1. Pt5PdGe2Si (Amm2), +3% [010] uniaxial strain, lateral dimensions fixed: r²SCAN mean density of states in a window of roughly ±0.2 eV centred on E_F 0.217 states/eV per atom, elastic strain energy 10.36 meV/atom, axial stress under uniaxial loading (tensile positive) 7.154 GPa
2. Ta (Im-3m): PBE V/N 18.3 A^3/atom [measured: volume = 18.01 Å³/atom (diffraction)]
3. Ba2SrZr3O9 (P4/mmm): PBEsol+U calculated bandgap 3.12 eV
4. CsCl (F-43m): PBEsol V/N 55.9 A^3/atom [measured: CsCl (Pm-3m): volume = 35.04 Å³/atom (diffraction)]